- GeBi$_{4}$Te$_{7}$ in P-3m1, trigonal, Se dopant on a Te site (SeTe) (site 3 of 4), 1 in 21: HISS calculated largest spacing between adjacent energy levels near the Fermi level 1.027 eV, calculated energy of the lowest unoccupied state relative to the highest occupied state 1.027 eV [measured: undoped GeBi4Te7 (P-3m1): band gap 0.21 eV (powder, temperature dependence of resistivity in the intrinsic region)]
- Sn2SeS in Pm: DFT (PBEsol) energy at which optical absorption first reaches 10 per micrometre 1.146 eV, 589 nm reflectivity 55.17 %, refractive index at 589 nm 4.364, 589 nm extinction coefficient 3.188, refractive index at 193 nm 1.063, 193 nm extinction coefficient 1.937